Calculated properties

ilmenite-type MnSnO3 [R-3] by r²SCAN+U → volume 12.1 Å³/atom; vs observed: volume = 12.02 Å³/atom (diffraction)
AgAlSnSe4 [I-4] by DFT (r2SCAN) → bulk modulus 30 GPa
orthorhombic SrCaTi2O6 [Pmn2_1, no. 31] by the study of doping limits (r²SCAN, against HSE06's band edges) → n-type doping limit below the conduction-band bottom -1.02 eV
LiB18N18 [P-3m1], no spin by r²SCAN+D4 → formation energy -1.34 eV/atom
trigonal Pa2C [P-3m1, no. 164] by DFT (r2SCAN) → volume 20.1 Å³/atom
orthorhombic Zn2GaVN4 [Pbca, no. 61] by DFT (r2SCAN) → density 5.50 g/cm³, energy above competing phases 38 meV/atom, cohesive energy 4.27 eV/atom
(01-18) rhombohedral RbY3S4 surface [R-3m, no. 166] by r²SCAN+rVV10 → surface energy 0.65 J/m2
(001) orthorhombic Ba3Cu2O5 surface [Immm, no. 71] by DFT (r2SCAN) → adsorption energy of H2O on a metal or metalloid ion -1.09 eV, adsorption energy of CO on a metal or metalloid ion -0.30 eV, adsorption energy of CO on a metal or metalloid ion less that of H2O 0.79 eV
La2MgTiO6 [P21/c] by DFT (r2SCAN) → density 6.06 g/cm³, energy above competing phases -29 meV/atom, cohesive energy 6.70 eV/atom
orthorhombic ZrIr [Cmcm, no. 63] by DFT (r2SCAN) → formation energy -0.97 eV/atom
(100) monoclinic Sn7O8 surface [P2_1/c, no. 14] by DFT (r2SCAN) → surface energy 0.07 J/m2
hexagonal Li2CuP [P6_3/mmc, no. 194] by rev-vdW-DF2 → formation energy -0.59 eV/atom
LiCu5Pt6O12 [P2/m], (013) surface, slab: large by DFT (r2SCAN) → adsorption energy of H2O by r2SCAN -1.38 eV, adsorption energy of NH3 by r2SCAN -2.08 eV, adsorption energy of H2O less that of NH3 by r2SCAN 0.70 eV
monoclinic Tl4TiSiO10 [P2_1/m, no. 11] by HSEsol → volume 11.8 Å³/atom
rhombohedral NiCo3Ge6Te6 [R-3, no. 148] by DFT (r2SCAN) (remark: the magnetic order is undecided) → largest atomic moment 0.24 μB, magnetisation 0.03 T, size of the spin polarisation at Fermi level 38 %, lead of parallel spins over the best other order 1 meV per magnetic atom
tetragonal Ba3VO5 [P4/mmm, no. 123] by DFT (r2SCAN) → density 6.07 g/cm³, energy above competing phases 39 meV/atom, cohesive energy 5.69 eV/atom
rhombohedral K2Y5Bi4Se2 [R-3m, no. 166] by r²SCAN+rVV10 → volume 33.5 Å³/atom
hexagonal TmCuO2 [P6_3/mmc, no. 194] by DFT (r2SCAN) → volume 14.5 Å³/atom
orthorhombic K4AgBiSe [Imma, no. 74] by G0W0 with spin-orbit coupling → calculated band gap 1.66 eV
orthorhombic Ac4Be3O9 [Amm2, no. 38] by HSEsol → formation energy -3.19 eV/atom
trigonal Co2ZnSb [P-3m1, no. 164] by DFT (r2SCAN) → shear modulus 17 GPa, Young's modulus 45 GPa
hafnon (hafnium silicate), H_i by the study of a defect (r²SCAN, against HSE06's band edges) → defect's formation energy in mid-gap, under the growth that favours it 1.80 eV
LiRhSn [Cmcm] by DFT (PBEsol) → density 7.44 g/cm³, energy above competing phases 54 meV/atom, states at Fermi level 0.35 per eV per atom
hexagonal K3Au4Te4 [P6_3/mmc, no. 194] by DFT (r2SCAN) → volume 34.1 Å³/atom
orthorhombic CuAl3P2Se2 [Pmc2_1, no. 26] by hybrid DFT (HSE06) → net magnetic moment 0.00 μB/atom
Cu6Au3Ge [P21/m], (100) surface by DFT (r2SCAN) → work function 4.67 eV
orthorhombic SnGeS4 [Pban, no. 50] by r²SCAN+rVV10 → bulk modulus 31 GPa
monoclinic CsSc3Te5 [C2/m, no. 12] by r²SCAN+rVV10 → shear modulus 20 GPa, Young's modulus 51 GPa
tetragonal Zn3SnAs2Te2 [P-4m2, no. 115] by r²SCAN+rVV10 → volume 26.5 Å³/atom
ScHf5N4 [C2/m] by DFT (r2SCAN) → adsorption energy of H by r2SCAN -1.01 eV
alpha-pentalithium aluminate by DFT (r2SCAN) → bulk modulus 89 GPa
eulytite (bismuth orthosilicate) by a fit to the RPA's screening (on r²SCAN's bands) → inverse range of the screening 1.31 Å⁻¹